Simulation summary

MoNbN<sub>2</sub> in P-3m1, no. 164 by r2SCAN+rVV10 → average DOS within approximately ±0.2 eV of the Fermi level 0.389 states/eV per atom, average v<sub>F</sub> 6.055 10⁵ m/s
gold(I) bromide in P4<sub>2</sub>/ncm, no. 138, biaxially strained by +0.8% in the (001) plane by PBE+D3(BJ) → a 4.239 Å, lattice parameter c 12.22 Å, density ρ 8.379 g cm⁻³, average distance from each atom to its closest neighbor 2.480 Å, shortest Au nearest-neighbour distance 2.480 Å, longest Au–neighbour distance in the first coordination sphere 2.480 Å [measured: unstrained AuBr (P42/ncm): a = 4.296, c = 12.146 Å (diffraction); unstrained AuBr (tetragonal): density = 8.2 g/cm³ (298 K)]
ZnMg<sub>2</sub>O<sub>3</sub> in C2/m, no. 12, biaxially strained by -3% in the (010) plane by rigid-ion Morse (force field) → cell volume per atom 9.0 Å³ per atom
ordered TiTa<sub>0.5</sub>Nb<sub>0.5</sub>Co<sub>4</sub> in R3m, no. 160, at p = 5 GPa by DFT-PBEsol → cell volume per atom 11.8 Å³ per atom
AlGa<sub>2</sub>P<sub>3</sub> in P3m1, no. 156 by DFT-PBE → computed band-gap energy 1.69 eV
rhombohedral barium titanate, biaxially strained by -1% in the (0001) plane by rigid-ion Morse (force field) (remark: doubtful) → strain energy 3.124 meV per atom, mean in-plane stress σ<sub>∥</sub> (positive = tensile) -3.967 GPa
ordered In<sub>0.5</sub>Al<sub>0.5</sub>P<sub>0.5</sub>As<sub>0.5</sub> in Pmm2, no. 25, at p = 0.5 GPa by GW (G0W0 from LDA) → computed band-gap energy 1.28 eV
Mg2AsBr in R-3m, -0.5% biaxial strain in the (10-10) plane by DFT (LDA) (remark: doubtful: the cell isn't fully relaxed) → cell volume per atom 22.0 Å³ per atom
Sb2Se3 in Pnma, +0.75% uniaxial strain along [010] by HSE06@PBE → computed direct gap E<sub>g</sub>,dir 1.231 eV [measured: unstrained Sb2Se3 (orthorhombic, Pnma): smallest direct gap = 1.17 eV (298 K)]
fluorite-type cobalt disilicide, at p = 12 GPa by PET-OMat-S (machine-learned potential) (remark: without LO-TO splitting) → highest-frequency Γ mode without LO–TO splitting 367 cm-1
ordered CuAl<sub>0.5</sub>Ga<sub>0.5</sub>O<sub>2</sub> in P-3m1, no. 164 by SevenNet-l3i5 (machine-learned potential) → lowest optical-branch frequency at the BZ center (negative for an imaginary mode) 61.02 cm-1
Ti<sub>2</sub>NbHfSi<sub>4</sub> in Pmmm, no. 47, at p = 10 GPa by RPBE → average DOS within approximately ±0.2 eV of the Fermi level 0.509 states/eV per atom
orthorhombic nickel germanide in Pnma, no. 62, sheared by +6.75% between the [010] and [001] axes by DFT (LDA) → computed band-gap energy 0.00 eV
nickel oxide in R-3m, no. 166, biaxially strained by +1.5% in the (0001) plane by DFT-PBE → largest single-site spin moment (m<sub>max</sub>) 1.350 μB, strain energy 3.106 meV per atom, mean in-plane stress σ<sub>∥</sub> (positive = tensile) 3.656 GPa [measured: unstrained NiO (NaCl type, rhombohedrally distorted, R-3m): ordered moment = 1.8 μB (for Ni)]
RhCo in P-6m2, +2% biaxial strain in the (0001) plane by PET-OMat-S (machine-learned potential) → cell volume per atom 13.1 Å³ per atom
bismuth tellurochloride in P6<sub>3</sub>mc, no. 186, under uniaxial strain of -0.75% in the [0001] direction by r2SCAN+D3(BJ) (remark: without LO-TO splitting) → highest-frequency Γ mode without LO–TO splitting 196 cm-1
GeSi<sub>2</sub>N<sub>4</sub> in Pm, no. 6 by SCAN → computed direct gap E<sub>g</sub>,dir 4.130 eV
defect chalcopyrite mercury indium selenide, biaxially strained by +0.75% in the (001) plane by DFT-PBE → cell volume per atom 30.8 Å³ per atom [measured: unstrained HgIn2Se4 (I-4): volume = 28.00 Å³/atom (diffraction)]
ordered TiSe<sub>1.5</sub>S<sub>0.5</sub>, two-dimensional (2D) nanosheet by DFT-r2SCAN → electron affinity (EA) 5.70 eV
Au<sub>5</sub>Ag<sub>3</sub> in I4/mmm, no. 139, under biaxial strain of +2% in the (110) plane, other dimensions fixed by DFT-PBEsol → average distance from each atom to its closest neighbor 2.893 Å, shortest Au nearest-neighbour distance 2.893 Å, longest Au–neighbour distance in the first coordination sphere 2.939 Å
SnMn<sub>3</sub>N in R-3m, no. 166 by DFT-PBE → magnetization M 0.00 μB/atom [measured: SnMn3N (perovskite, Pm-3m): saturation moment per atom = 0.396 μB (ferromagnetic, per Mn atom)]
CoK<sub>2</sub>Se<sub>2</sub> in Ibam, no. 72, AFM stacking of FM (001) layers by RPBE → largest single-site spin moment (m<sub>max</sub>) 1.939 μB
ordered LaGa<sub>0.5</sub>In<sub>0.5</sub>O<sub>3</sub> in R-3, no. 148 by DFT-HSE06 → computed direct gap E<sub>g</sub>,dir 5.393 eV
ordered Sn<sub>0.5</sub>Ge<sub>0.25</sub>Si<sub>0.25</sub>O<sub>2</sub> in C2/m, no. 12 by DFT-PBEsol → reciprocal of the direction-averaged inverse hole effective mass 1.474 m_e